Simulation summary

[rigid-ion Morse (force field)] rutile germanium(IV) oxide, -1% axial strain in the [110] direction: average volume per atom = 9.3 Å³ per atom [experiment: unstrained GeO2 (P42/mnm): volume = 9.20 Å³/atom (diffraction)]
[r2SCAN+SOC] Mg6In2N [Fm-3m]: average volume per atom = 19.1 Å³ per atom
[DFT (LDA)] monoclinic tantalum carbide (Ta₆C₅) [C2/m, monoclinic], biaxially strained by +2% in the (001) plane: average volume per atom = 12.0 Å³ per atom
[DFT-r2SCAN] monoclinic Ba₂ZnO₂I₂ [C2/m, monoclinic]: average volume per atom = 28.0 Å³ per atom
[DFT-PBEsol] CsLiMgS2 [I-4m2]: average volume per atom = 24.1 Å³ per atom
[DFT-r2SCAN] cubic intermetallic TiRu₃ [Pm-3m, cubic]: average volume per atom = 14.0 Å³ per atom
[DFT (LDA)] AlIn3Si2S2 [C2]: average volume per atom = 24.7 Å³ per atom
[DFT (LDA)] tetragonal cadmium mercury zinc sulfide (CdHgZn₂S₄) [P-42m, tetragonal]: average volume per atom = 21.4 Å³ per atom
[DFT-HSE06] trigonal Al₂PAs [P3m1, trigonal], biaxially strained by -2.4% in the (0001) plane: average volume per atom = 20.8 Å³ per atom
[DFT-PBEsol] triclinic Ag₂AlBTeSe₃ [P1, triclinic]: average volume per atom = 22.3 Å³ per atom
[PET-OMat-S+D3(BJ) (machine-learned potential)] tetragonal magnesium cadmium selenide (Mg₂Cd₃Se₅) [I-4m2, tetragonal], biaxially strained by +1% in the (001) plane: average volume per atom = 27.6 Å³ per atom
[DFT-HSE06] tetragonal mercury zinc telluride (HgZn₄Te₅) [I-4m2, tetragonal], P = 4 GPa: average volume per atom = 28.1 Å³ per atom
[optB88-vdW] hexagonal Zn₃SeC₃ [P-6m2, hexagonal]: average volume per atom = 13.6 Å³ per atom
[DFT-r2SCAN] cubic chromium vanadium cobalt silicide (CrVCoSi) [F-43m, cubic]: average volume per atom = 11.2 Å³ per atom
[PET-OMAD-S (machine-learned potential)] trigonal GaAl₂PSb₂ [P3m1, trigonal], biaxially strained by +2.4% in the (0001) plane: average volume per atom = 26.9 Å³ per atom
[DFT-r2SCAN] bromellite (beryllium monoxide), -1.5% axial strain in the [0001] direction: average volume per atom = 6.8 Å³ per atom [experiment: unstrained BeO (P63mc): volume = 6.90 Å³/atom (diffraction)]
[DFT-r2SCAN] MnP-type vanadium(II) sulfide, biaxially strained by -0.5% in the (001) plane: average volume per atom = 13.4 Å³ per atom [experiment: unstrained VS (Pnma): volume = 14.11 Å³/atom (diffraction)]
[DFT-HSE06] rhombohedral potassium actinium telluride (KAcTe₂) [R-3m, rhombohedral]: average volume per atom = 41.7 Å³ per atom
[DFT-PBEsol] monoclinic Ba₉Te₂Se [C2/m, monoclinic]: average volume per atom = 53.1 Å³ per atom
[DFT-r2SCAN] hexagonal intermetallic Ti₅In [P-62m, hexagonal], biaxially strained by -0.5% in the (0001) plane: average volume per atom = 17.7 Å³ per atom
[Stillinger-Weber (force field)] rhombohedral cadmium zinc sulfide (CdZn₃S₄) [R3m, rhombohedral], P = 6 GPa: average volume per atom = 19.6 Å³ per atom
[DFT-PBEsol] tetragonal KCl₂F [P4/mmm, tetragonal]: average volume per atom = 24.1 Å³ per atom
[r2SCAN+D3(BJ)] monoclinic Ga₂IBr₃ [Cm, monoclinic]: average volume per atom = 35.2 Å³ per atom
[GFN1-xTB (tight binding)] ZrTi2SnS8 [P2/m] (remark: doubtful: it relaxed to a cell whose proportions differ from the given one's by over 8%): average volume per atom = 18.0 Å³ per atom